Simulation summary

Within SevenNet-l3i5 (machine-learned potential), Lu2NO (Fd-3m) is found to have a mean atomic volume of 13 Å^3/atom. Within SevenNet-l3i5 (machine-learned potential), Sc2MnCuGe4 (Amm2) is found to have a ΔH_f of -0.4 eV per atom. Within PBEsol+DMFT, Fe3Sn (P63/mmc) (+1% uniaxial strain along [1-100]) is found to have a largest screened d-shell local moment in the paramagnetic phase of 1.678 Bohr magnetons, a maximum instantaneous local moment of a d shell of 2.265 Bohr magnetons and a mass enhancement m*/m of 4.348. Heusler TaCo2Al (+1% biaxial strain in the (001) plane) was studied in MVS, where its net magnetic moment μ equals 0.5 μ_B/atom. In the lab, unstrained TaCo2Al (Fm-3m) shows a saturation moment per atom of 0.375 μB. Within ωB97X, orthorhombic HgO is found to have a calculated smallest direct gap of 7.897 eV. Within rVV10, C10H16N4O4 (P2_1/c) (at 3 GPa) is found to have a lowest zone-center optical phonon frequency (negative if imaginary) of 18.61 1/cm. W5Mo (C2/m) was studied in DFT-r2SCAN, where its mean atomic volume equals 16 Å^3/atom. Within PET-OMat-S (machine-learned potential), Sc3Ag3ReSe8 (R-3m) is found to have an elastic stiffness constant C44 of 1.10 GPa and a polycrystalline Poisson's ratio ν (Hill average) of 0.421.